Calculated properties

Crystal & Symmetry & Functional & Result & expt. \\
\hline
tetragonal Al$_{8}$CaCr$_{4}$ & I4/mmm & DFT (r2SCAN) & mean atomic volume 16.6 Å³/atom & - \\
monoclinic HgO$_{6}$V$_{2}$ & C2/m & hybrid DFT (HSE06) & calculated E$_{gap}$ 3.16 eV & - \\
orthorhombic Lu$_{2}$O$_{6}$Te & Pnnm & hybrid DFT (HSE06) & mean atomic volume 14.4 Å³/atom & - \\
cubic Co$_{2}$MoV & Fm-3m & DFT (PBE) & magnetic moment per atom 1.10 μB/atom & - \\
tetragonal AgBr$_{6}$Cs$_{2}$Te & I4/mmm & r2SCAN+rVV10 & magnetic moment per atom 0.00 μB/atom & - \\
orthorhombic Br$_{3}$CsPb & Cmcm & HSEsol & calculated direct gap E$_{g}$^dir 3.53 eV; theoretical density 5.14 g/cm³; formation energy ΔE$_{cp}$ relative to the most competing phases 6 meV/atom & Br3CsPb (orthorhombic, Pnma): density = 4.86 g/cm³ \\
B2 CeMg & - & DFT (PBE) & mean atomic volume 28.7 Å³/atom & volume = 29.61 Å³/atom (diffraction) \\
orthorhombic BaBr$_{2}$ & - & DFT (r2SCAN) & mean atomic volume 34.6 Å³/atom & volume = 33.90 Å³/atom (diffraction) \\
MnVO3 & Cc & r2SCAN+U & heat of formation -2.28 eV/atom & - \\
tetragonal Ba$_{2}$MoO$_{6}$Y & I4/mmm & r2SCAN+U & magnetic moment per atom 0.00 μB/atom & - \\
tetragonal Bi$_{7}$F$_{5}$O$_{6}$S$_{2}$ & I4mm & r2SCAN+rVV10 & mean atomic volume 16.1 Å³/atom & - \\
tetragonal CuNiO$_{2}$ & I4$_{1}$/amd & r2SCAN+U & mean atomic volume 9.2 Å³/atom & - \\